formula & space group & case & theory & average volume per atom [Å³/atom] & measured \\
\hline
triclinic Co$_2$Li$_7$F$_{11}$ & P$\bar{1}$ & - & r²SCAN+rVV10 & 9 & - \\
MnCrF6 & P-1 & - & r²SCAN+U & 12 & - \\
SrAlSnH & P3m1 & - & r²SCAN & 22 & - \\
monoclinic Li$_4$RbBr$_5$ & P2$_1$ & - & r²SCAN+rVV10 & 28 & - \\
cubic WMgSrBaO$_6$ & F$\bar{4}$3m & - & HSE06 & 13 & - \\
hexagonal FrAs$_4$O$_6$Cl & P6/mmm & - & r²SCAN+rVV10 & 19 & - \\
NaB2F7 & P1 & - & r²SCAN & 14 & - \\
monoclinic Ga$_4$Hf & C2/m & no spin & PBE & 18 & - \\
ScMgSi & Cmcm & - & r²SCAN & 19 & - \\
alpha-AlCaF$_5$ & C2/c & - & HSE06 & 13 & volume 13.09 Å³/atom (diffraction) \\
hexagonal OsRuBaO$_6$ & P$\bar{6}$c2 & - & r²SCAN & 15 & - \\
tetragonal Co$_{10}$Mn$_4$TaGe$_5$ & I4/m & - & r²SCAN & 12 & - \\